With HSEsol, we obtain for La2ScAg3 (P4/mmm) (on the lattice of Ca2ScAg3) a DOS within ~0.2 eV of EF of 0.672 states/eV per atom.

As measured, MnPt3 (Pm-3m) has an ordered moment of 3.6 μB (Cu3Au type, for Mn, 77 K, atomically ordered). With WC, we obtain for L12 MnPt₃ (Pm3̄m) a DOS within ~0.2 eV of EF of 0.815 states/eV per atom, a ⟨vF⟩ of 4.089 10⁵ m/s, a spin polarization near EF of 25.14 % and a largest local magnetic moment (spin contribution) of 3.785 μ_B.

Calculations on Ti₄TaCo₃ (P4/mmm) with r²SCAN+rVV10 yield a DOS within ~0.2 eV of EF of 0.982 states/eV per atom.

Calculations on Mg5Au (P4/mmm) with r2SCAN yield a DOS within ~0.2 eV of EF of 0.344 states/eV per atom, a direction-averaged Drude plasma frequency of 7.368 eV, an unscreened plasma energy in the basal plane of 7.360 eV, a Drude plasma frequency for light polarized along c of 7.383 eV, a direction-averaged ρλ of 10.72 10⁻¹⁶ Ω m² and a resistivity–mean free path product in the basal plane of 10.57 10⁻¹⁶ Ω m².

Calculations on WAg₂Cu (P4/mmm) with r2SCAN yield a DOS within ~0.2 eV of EF of 0.560 states/eV per atom.

Calculations on Hf2TiTe6 (P-3m1) (+2% biaxial strain in the (0001) plane, other dimensions held) with r²SCAN-L yield a DOS within ~0.2 eV of EF of 0.282 states/eV per atom.

Calculations on W (Pm-3n) with optB88-vdW yield a DOS within ~0.2 eV of EF of 0.318 states/eV per atom.

Calculations on LaYGa2Al2 (P-3m1) with HSE06 yield a DOS within ~0.2 eV of EF of 0.440 states/eV per atom.

With PBEsol, we obtain for Mg₂In₃ (R3̄m) (remark: doubtful) a DOS within ~0.2 eV of EF of 0.369 states/eV per atom.

With PBEsol, we obtain for Zr₂CuP (Amm2) a DOS within ~0.2 eV of EF of 0.612 states/eV per atom, a ⟨vF⟩ of 3.675 10⁵ m/s, a polycrystalline shear modulus in the Voigt-Reuss-Hill approximation of 90.65 GPa, an isotropic Young's modulus in the Voigt–Reuss–Hill (VRH) scheme of 228.2 GPa, a direction-averaged Drude plasma frequency of 3.789 eV and a direction-averaged ρλ of 13.66 10⁻¹⁶ Ω m².

With SCAN+rVV10, we obtain for PtSnTe₃S (P3m1) (uniaxial strain ε = -0.5% along [112̄0]) a DOS within ~0.2 eV of EF of 0.423 states/eV per atom, a strain energy of 0.061 meV atom⁻¹ and an applied uniaxial stress (σ > 0 for tension) of -0.333 GPa.

When CoFe0.5Al0.5 (Pm-3m) is measured, the ordered moment is 2.68 μB (film, 10 nm, for Fe, 300 K, XMCD sum rules). With r2SCAN, we obtain for L21 Co₂FeAl (-3% (001) biaxial strain, out-of-plane dimension fixed) a DOS within ~0.2 eV of EF of 0.202 states/eV per atom, a ⟨vF⟩ of 7.720 10⁵ m/s, a spin polarization near EF of 78.98 %, a largest local magnetic moment (spin contribution) of 2.901 μ_B, a strain energy of 31.30 meV atom⁻¹ and an average in-plane stress (tensile positive) of -15.99 GPa.